Compound & Symmetry & Case & Functional & Remark & top zone-centre optical mode [cm-1] & measured \\
\hline
Y2InN3 & P-3m1 & at 10 GPa & GGA-PBEsol & without LO-TO splitting & 594 & - \\
HgAgO & F-43m & - & SevenNet-0 (machine-learned potential) & without LO-TO splitting & 96 & - \\
Pb3S2Se & P-3m1 & +0.75% uniaxial strain along [0001] & SevenNet-0 (machine-learned potential) & without LO-TO splitting & 220 & - \\
FePt3B4 & Pm & - & PET-OMat-S (machine-learned potential) & without LO-TO splitting & 788 & - \\
hexagonal Na3Sb & P63/mmc & - & LDA & without LO-TO splitting & 207 & - \\
Ag2TiWS6 & R3 & - & MACE-MPA-0 (machine-learned potential) & without LO-TO splitting & 414 & - \\
L10 NiCu & P4/mmm & - & r²SCAN & without LO-TO splitting & 286 & - \\
Ti2NbCN2 & P-3m1 & - & MACE-MPA-0 (machine-learned potential) & without LO-TO splitting & 632 & - \\
GaAs & - & +3% uniaxial strain along [110], other dimensions held & SevenNet-0 (machine-learned potential) & without LO-TO splitting & 212 & unstrained GaAs (F-43m): highest zone-centre phonon 269 cm⁻¹ (far-infrared ellipsometry) \\
galena (PbS) & Fm-3m & - & TPSS & without LO-TO splitting & 80 & highest zone-centre phonon 65.04 cm⁻¹ (300 K, zone-centre TO phonon) \\
In2Ga2Se3Te & Fmm2 & - & PET-OMat-S (machine-learned potential) & without LO-TO splitting & 251 & - \\
Ag2Ga3Al3 & P-4m2 & - & PET-MAD-S 1.6 (machine-learned potential) & without LO-TO splitting & 250 & - \\
AgIn & P-6m2 & +2.25% uniaxial strain along [11-20] & RPBE & without LO-TO splitting & 137 & - \\
CaLa2S4 & I-42d & +2% biaxial strain in the (001) plane & GGA-PBEsol & without LO-TO splitting & 277 & - \\
V10Sn3Si3 & P-62m & - & SevenNet-0 (machine-learned potential) & without LO-TO splitting & 423 & - \\
AgScO2 & P4/mmm & - & PBE+D3(BJ) & without LO-TO splitting & 529 & - \\
wurtzite CuI & P63mc & +0.8% uniaxial strain along [0001] & GGA-PBE & without LO-TO splitting & 134 & unstrained CuI (F-43m): highest zone-centre phonon 133 cm⁻¹ (single crystal, 80 K, Raman) \\
Ni4InGe & P-6m2 & - & PET-OMat-S (machine-learned potential) & without LO-TO splitting & 287 & - \\
pyrite-type PtP2 & Pa-3 & - & GGA-PBEsol & without LO-TO splitting & 494 & - \\
anatase-type ZrO2 & I41/amd & - & rigid-ion Morse (force field) & without LO-TO splitting & 885 & ZrO2 (monoclinic, P21/c): highest zone-centre phonon 753 cm⁻¹ (powder, Raman spectroscopy) \\
PtGeAs & F-43m & - & LDA & without LO-TO splitting & 167 & - \\
HfSi2C2Sn & Imm2 & - & PET-OMAD-S (machine-learned potential) & without LO-TO splitting & 851 & - \\
Al7P6As & R3m & - & GFN1-xTB (tight binding) & without LO-TO splitting & 431 & - \\
Ca2Sc2CAs2 & P-6m2 & +3.6% uniaxial strain along [0001] & GGA-PBEsol & without LO-TO splitting & 414 & - \\
SnO2 & Fd-3m & - & LDA & without LO-TO splitting & 971 & SnO2 (rutile, P42/mnm): highest zone-centre phonon 782 cm⁻¹ (single crystal, B2g) \\
Ga2NP & P3m1 & +2.4% uniaxial strain along [0001] & r²SCAN & without LO-TO splitting & 552 & - \\
SnS & P63mc & - & rev-vdW-DF2 & without LO-TO splitting & 261 & - \\
BeAu & Pm-3m & - & r²SCAN & without LO-TO splitting & 273 & - \\
InAlO3 & R3m & - & GGA-PBE & without LO-TO splitting & 630 & - \\
zinc blende SiGe & - & at 4 GPa & CHGNet 0.3.0+D3(BJ) (machine-learned potential) & without LO-TO splitting & 354 & Si0.5Ge0.5 (diamond-type random alloy, Fd-3m): highest zone-centre phonon 490 cm⁻¹ (film, 300 K, Raman scattering) \\
BiSbSe2Te & - & nanosheet & LDA & without LO-TO splitting & 192 & - \\
RbZn2BO3Cl2 & R32 & - & AM05 & without LO-TO splitting & 1271 & - \\